{"compound": "Ge6HfMn6", "space_group": "P6/mmm", "method": "PBEsol", "density of states N(E) averaged over approximately E_F ± 0.4 eV [states/eV per atom]": 0.590, "spin polarization around the Fermi energy [%]": 7.70, "largest atomic spin magnetic moment [μ_B]": 1.954}
{"compound": "Ta3N5", "space_group": "Cmcm", "system": "-0.8% biaxial strain in the (001) plane", "method": "PET-OMat-S (machine-learned potential)", "atomic volume [Å³ per atom]": 13, "experiment": "unstrained Ta3N5 (Cmcm): volume = 12.73 Å³/atom (diffraction)"}
{"compound": "Se5TaTe3W3", "space_group": "Pm", "method": "PBE+D3(BJ)", "ΔE_f [eV/atom]": -0.4}
{"compound": "AsCl8Ta", "space_group": "P2", "method": "PET-OMat-S+D3(BJ) (machine-learned potential)", "ΔE_f [eV/atom]": -1.4}
{"compound": "Ge2S7SeSn2", "space_group": "P3m1", "method": "PBE+D3(BJ)", "ΔE_f [eV/atom]": -0.4}
{"compound": "ordered Ba1.5Sr0.5Bi", "space_group": "Immm", "system": "+1.5% biaxial strain in the (010) plane, other dimensions held", "method": "PET-OMat-S (machine-learned potential)", "energy relative to the unstrained structure [meV atom⁻¹]": 3.264, "⟨σ_∥⟩ (tension positive) [GPa]": 0.742}
{"compound": "MoNbSSe3", "space_group": "P3m1", "method": "LDA", "density of states N(E) averaged over approximately E_F ± 0.2 eV [states/eV per atom]": 0.485}
{"compound": "Al4GaN6Y", "space_group": "Cm", "system": "on the lattice of ScGaAl4N6", "method": "PBEsol", "computed direct gap E_g,dir [eV]": 3.205}
{"compound": "CdHgS3Zn", "space_group": "Imm2", "method": "PBE", "computed direct gap E_g,dir [eV]": 0.564}
{"compound": "O3PbZr", "space_group": "Pnma", "method": "HSE06@PBE", "computed energy band gap [eV]": 3.8}
{"compound": "wurtzite GaN", "space_group": "P63mc", "system": "+1% uniaxial strain along [1-100]", "method": "PET-MAD-S 1.6 (machine-learned potential)", "energy relative to the unstrained structure [meV atom⁻¹]": 1.005, "tension-positive uniaxial stress [GPa]": 2.881}
{"compound": "ordered Hf0.25Zr0.75O2", "space_group": "P1", "method": "HSE06@PBE", "computed direct gap E_g,dir [eV]": 5.689}
{"compound": "Li3PS2Se2", "space_group": "Fmm2", "method": "PBE", "electron effective mass m* [m_0]": 0.65}
{"compound": "WZ InP", "method": "HSE06", "computed energy band gap [eV]": 1.1, "experiment": "InP (P63mc): band gap = 1.42 eV (nanostructure, 300 K, photoluminescence)"}
{"compound": "Ge4Si3Ta", "space_group": "P-43m", "method": "PET-OMat-S (machine-learned potential)", "lowest Γ-point phonon frequency excluding acoustic modes (imaginary reported as negative) [cm^-1]": 77.84}
{"compound": "STe5Zn6", "space_group": "P31m", "method": "LDA", "ΔE_f [eV/atom]": -0.3}
{"compound": "alpha-quartz O2Si", "space_group": "P3121", "method": "GW (G0W0 from PBE)", "computed energy band gap [eV]": 8.7, "experiment": "band gap = 8.9 eV (α-quartz)"}
{"compound": "BiGe2Sb3Te8", "system": "2D form, +0.75% biaxial strain in its plane", "method": "PBE0@PBE", "remark": "doubtful", "electron affinity (EA) [eV]": 3.9}
{"compound": "Heusler TmAu2In", "space_group": "Fm-3m", "method": "PBEsol", "D_calc [g/cm³]": 13.83, "average nearest-neighbor distance ⟨d_NN⟩ [Å]": 2.978, "unit-cell parameter a [Å]": 6.878, "mean distance between the gold site and the 8 closest atoms [Å]": 2.978, "experiment": "a = 6.856 Å (diffraction)"}
{"compound": "BiO2Y2", "space_group": "I4/mmm", "method": "PBEsol", "remark": "doubtful", "density of states N(E) averaged over approximately E_F ± 0.2 eV [states/eV per atom]": 0.118}
{"compound": "ordered InP0.5Sb0.5", "space_group": "P3m1", "method": "r2SCAN", "remark": "doubtful: it includes the strain energy of another functional's geometry", "ΔE_f [eV/atom]": -0.2}
{"compound": "2H-CSi", "system": "+1% uniaxial strain along [0001]", "method": "HSE06@PBE", "computed energy band gap [eV]": 3.2, "experiment": "unstrained CSi (2H, P63mc): band gap = 3.3 eV (indirect)"}
{"compound": "ordered W0.25Mo0.75S2", "space_group": "Imm2", "system": "-2% uniaxial strain along [001]", "method": "r²SCAN+D3(BJ)", "maximum first-shell bond length around molybdenum [Å]": 2.403, "mean transverse normal strain [%]": 0.390}
{"compound": "ReS2Se2W", "space_group": "P-6m2", "system": "+1.5% biaxial strain in the (0001) plane", "method": "rev-vdW-DF2", "density of states N(E) averaged over approximately E_F ± 0.2 eV [states/eV per atom]": 0.482, "energy relative to the unstrained structure [meV atom⁻¹]": 4.624, "⟨σ_∥⟩ (tension positive) [GPa]": 2.448}